Calculated properties

crystal & symmetry & observed & theory & V/N [Å³ per atom] \\
\hline
LiAs4S6I & #162 & - & HSE06+D3 & 24.0 \\
Sr3Si2O7 & #14 & - & r²SCAN & 15.3 \\
Lu4Pd3 & #139 & - & r²SCAN & 21.5 \\
CsRh10Al8Te2 & #139 & - & r²SCAN & 16.8 \\
RbInSe2 & #15 & volume 32.77 Å³/atom (diffraction) & r²SCAN & 34.1 \\
SrCaIr4 & P-3m1 & - & r²SCAN & 18.3 \\
CdPdSn2O6 & #65 & - & r2SCAN+rVV10 & 12.4 \\
ordered Mg0.75Zn0.25Te & #31 & - & r2SCAN+rVV10 & 32.1 \\
GeSi2C3 & #36 & - & r²SCAN & 10.8 \\
Ba2BiInSe5 & #62 & Ba2BiInSe5 (Cmc21): volume 30.29 Å³/atom (293 K, diffraction) & r2SCAN+rVV10 & 31.2 \\
Ti6IrSi & #200 & - & r²SCAN & 15.6 \\
Ca2Hg3CdO6 & P63/mcm & - & r²SCAN & 17.0 \\
CdZnSn2O6 & #73 & - & r²SCAN & 12.4 \\
Ti4VC5 & I4/m & - & r²SCAN & 9.8 \\
GaSbS3 & #36 & - & rev-vdW-DF2 & 24.4 \\
SrY2Al8C8 & P2/m & - & r²SCAN & 14.0 \\